Computed values

Calculations on K₂FeTiSe₄ (space group P2/c, no. 13) with r²SCAN yield a formation energy from the elements of -1.1 eV/atom.
With GGA-PBEsol, we obtain for K<sub>2</sub>RuNbO<sub>6</sub> (space group Imma) a formation energy from the elements of -1.9 eV/atom.
With r2SCAN+U, we obtain for KLaCo2O5 (space group P4/mmm) a formation energy from the elements of -2.0 eV/atom.
With r2SCAN+U, we obtain for NiMnCrO<sub>4</sub> (space group Imma) a formation energy from the elements of -1.9 eV/atom.
Calculations on L12 Mn<sub>3</sub>Sb (space group Pm-3m) with r²SCAN yield a formation energy from the elements of -0.1 eV/atom.
With r²SCAN, we obtain for Ag<sub>2</sub>FeTeO<sub>6</sub> (space group P1) a formation energy from the elements of -0.9 eV/atom.
With GGA-PBE, we obtain for PdP<sub>2</sub>O<sub>6</sub> (space group Pmna) a formation energy from the elements of -1.7 eV/atom.
With r²SCAN, we obtain for RbLa<sub>2</sub>Pt<sub>3</sub>As<sub>3</sub> (space group P-6m2) a formation energy from the elements of -1.2 eV/atom.
Calculations on CeGa<sub>2</sub> (space group P6/mmm) with r²SCAN yield a formation energy from the elements of -0.7 eV/atom. In the lab, it shows a formation enthalpy of -213.3 kJ/mol (high-temperature direct synthesis calorimetry).
Calculations on TaS<sub>2</sub> (space group P6<sub>3</sub>/mmc) (ISPIN = 1) with GGA-PBE yield a formation energy from the elements of -1.1 eV/atom. In experiments on TaS2 (P63/mmc), the formation enthalpy is -354 kJ/mol (powder, Kubaschewski's thermochemical tables).
Calculations on LuCoPb (space group P-62m) with r²SCAN yield a formation energy from the elements of -0.2 eV/atom.
With HSE, we obtain for TiNF (space group I41md) a formation energy from the elements of -2.2 eV/atom.
With r2SCAN+rVV10, we obtain for CsLaCd2S4 (space group R-3m) a formation energy from the elements of -1.4 eV/atom.
Calculations on Rb<sub>2</sub>CuInBr<sub>6</sub> (space group I4/m) with r2SCAN+rVV10 yield a formation energy from the elements of -1.3 eV/atom.
Calculations on Rb<sub>2</sub>PtAu<sub>2</sub> (space group Immm) with r²SCAN yield a formation energy from the elements of -0.2 eV/atom.
With r2SCAN+rVV10, we obtain for BaRh<sub>2</sub>Sb<sub>2</sub> (space group P4/nmm) a formation energy from the elements of -0.8 eV/atom.
With r2SCAN+U, we obtain for Cs<sub>2</sub>FeO(PO<sub>4</sub>) (space group Cc) a formation energy from the elements of -2.3 eV/atom.
Calculations on NaBaF3 (space group Pm-3m) with r²SCAN yield a formation energy from the elements of -3.6 eV/atom.
With r2SCAN+U, we obtain for Ni<sub>2</sub>Mo<sub>3</sub>O<sub>8</sub> (space group P6<sub>3</sub>mc) a formation energy from the elements of -1.7 eV/atom.
With r²SCAN, we obtain for layered perovskite Rb<sub>2</sub>La<sub>2</sub>Ti<sub>3</sub>O<sub>10</sub> a formation energy from the elements of -3.3 eV/atom.
Calculations on MoIr<sub>2</sub>B<sub>2</sub> (space group P6<sub>3</sub>/mmc) with r²SCAN yield a formation energy from the elements of -0.1 eV/atom.
Calculations on MoN (space group P6<sub>3</sub>mc) (ISPIN = 1) with r²SCAN yield a formation energy from the elements of -0.4 eV/atom. Experimentally, MoN (phase not stated) has a formation enthalpy of -70 kJ/mol.
With r²SCAN, we obtain for ClOF<sub>3</sub> (space group Cm) a formation energy from the elements of -0.5 eV/atom.
With r2SCAN+U, we obtain for Ac<sub>2</sub>MnFeO<sub>6</sub> (space group I4/m) a formation energy from the elements of -2.9 eV/atom.
Calculations on Mn<sub>2</sub>Fe<sub>3</sub>VO<sub>8</sub> (space group C2/m) with r2SCAN+U yield a formation energy from the elements of -1.6 eV/atom.
With GGA-PBE, we obtain for Sc3Ir5Ga2 (space group R-3m) a formation energy from the elements of -0.8 eV/atom.
With r2SCAN+rVV10, we obtain for K<sub>4</sub>W<sub>2</sub>OCl<sub>10</sub> (space group I4/mmm) a formation energy from the elements of -1.8 eV/atom.
With HSE, we obtain for Cs<sub>3</sub>NaMo<sub>2</sub>O<sub>8</sub> (space group P-3m1) a formation energy from the elements of -2.1 eV/atom. In experiments on it, the formation enthalpy is -3000 kJ/mol for Cs3NaMo2O8 (glaserite type, powder, 298.15 K, solution calorimetry in 2 M HNO3).
Calculations on Cs<sub>2</sub>HgTe<sub>2</sub> (space group I4/mmm) with GGA-PBE yield a formation energy from the elements of -0.8 eV/atom.
Calculations on CoGaV3Se8 (space group R3m) with r²SCAN yield a formation energy from the elements of -0.8 eV/atom.
Calculations on YFeO<sub>3</sub> (space group R3c) with r2SCAN+U yield a formation energy from the elements of -2.8 eV/atom.
With rev-vdW-DF2, we obtain for ZrNF (space group P3m1) a formation energy from the elements of -2.3 eV/atom.